DFT results

formula & symmetry & case & theory & remark & result & measured \\
\hline
hexagonal MoReS$_{4}$ & P-6m2 & - & DFT-r2SCAN & - & net spin moment 0.15 Bohr magnetons per atom & - \\
trigonal Sc$_{2}$Ge$_{2}$S$_{5}$ & P-3m1 & - & DFT (LDA) & - & cell volume per atom 19.4 Å³/atom & - \\
CdZn4Se5 & I-4m2 & -0.8% uniaxial strain along [110] & DFT-PBE & - & calculated band gap 0.91 eV & Cd0.2Zn0.8Se (alloy, zincblende, F-43m): band gap = 2.37 eV (film, 300 K, spectroscopic ellipsometry) \\
PbFCl-type CaHBr & - & - & GW (G₀W₀@PBE) & - & calculated minimum direct band gap 6.190 eV & - \\
polar orthorhombic ZrO$_{2}$ & - & - & DFT (LDA) & doubtful: it includes the strain energy of another functional's geometry & formation energy per atom -3.82 eV atom⁻¹ & ZrO2 (baddeleyite, P21/c): formation enthalpy = -258.2 kcal/mol \\
trigonal ordered Mg$_{0.25}$Zn$_{0.75}$O & P3m1 & -2% equibiaxial strain in (0001) & DFT-PBEsol & - & CBM effective mass 0.20 m₀ & - \\
L10 CoPt & P4/mmm & - & PET-OMat-S (machine-learned potential) & - & cell volume per atom 13.4 Å³/atom & volume = 13.34 Å³/atom (diffraction) \\
tetragonal SSeSn3Te & I4mm & under biaxial strain of -2% in the (100) plane & CHGNet 0.3.0 (machine-learned potential) & - & cell volume per atom 28.8 Å³/atom & - \\
YGaSb2 & C2221 & - & PET-OMat-S (machine-learned potential) & without LO-TO splitting & highest-frequency Γ mode without LO–TO splitting 219 cm⁻¹ & - \\
TiWO5 & Pmn21 & +1% uniaxial strain along [010] & DFT-PBE & - & elastic strain energy 0.506 meV per atom; uniaxial stress (+ tensile, − compressive) 1.120 GPa & - \\
MoSeTe & R3m & +4.5% shear strain between [1-100] and [0001] & r2SCAN+D3(BJ)-ATM & - & low-frequency dielectric constant 15.3 & - \\
rhombohedral ordered AlP$_{0.5}$As$_{0.5}$ & R3m & uniaxial strain ∥ [0001]: +3% & PET-OMAD-S (machine-learned potential) & - & cell volume per atom 22.0 Å³/atom & - \\
trigonal Sc$_{2}$AlN$_{3}$ & P-3m1 & - & DFT-PBEsol & - & cell volume per atom 10.2 Å³/atom & - \\
cubic Ti$_{3}$CoSi$_{8}$ & Pm-3m & - & PET-OMat-S (machine-learned potential) & - & bulk modulus B 105 GPa & - \\
hexagonal LuTe & P6$_{3}$/mmc & - & PET-OMat-S (machine-learned potential) & - & cell volume per atom 27.5 Å³/atom & LuTe (Fm-3m): volume = 26.48 Å³/atom (diffraction) \\
CaPdCoAs2 & P-4m2 & - & DFT-PBE & - & unit-cell edge length a 4.169 angstrom; c 10.46 angstrom; density 6.490 g/cc; average distance from each atom to its closest neighbor 2.620 angstrom & - \\
monoclinic ordered Hf$_{0.5}$Zr$_{0.5}$O$_{2}$ & Pc & +1.5% equibiaxial strain in (100) & DFT-PBE & - & cell volume per atom 11.7 Å³/atom & - \\
orthorhombic ordered Na$_{0.5}$Li$_{0.5}$MnS$_{2}$ & Pmm2 & biaxially strained by +1% in the (001) plane, cell otherwise fixed & DFT-PBE & not the ground state & calculated band gap 0.00 eV & - \\
trigonal RuCoPtSi$_{6}$ & P3m1 & - & DFT-PBE & - & formation energy per atom -0.40 eV atom⁻¹ & - \\
rhombohedral SrSnO$_{3}$ & R-3 & - & MACE-MPA-0 (machine-learned potential) & - & cell volume per atom 15.2 Å³/atom & SrSnO3 (Pnma): volume = 13.07 Å³/atom (diffraction) \\
cubic PbCaHfSnO$_{6}$ & F-43m & - & HSE06@PBE & - & calculated band gap 4.94 eV & - \\
NbTaC2 & R-3m & - & DFT-r2SCAN & - & mean density of states in a window of roughly ±0.2 eV centred on E$_{F}$ 0.345 states/eV per atom & - \\
orthorhombic ordered In$_{0.5}$Ga$_{0.5}$As$_{0.5}$Sb$_{0.5}$ & Pmm2 & -0.75% equibiaxial strain in (010) & PBEsol+D3(BJ) & - & elastic strain energy 1.277 meV per atom; average in-plane stress (σ$_{xx}$ + σ$_{yy}$)/2 (tensile > 0) -0.854 GPa & - \\
monoclinic In$_{2}$GaAl$_{3}$N$_{6}$ & Cm & -0.75% equibiaxial strain in (001) & HSE06@PBE & - & calculated band gap 2.57 eV & - \\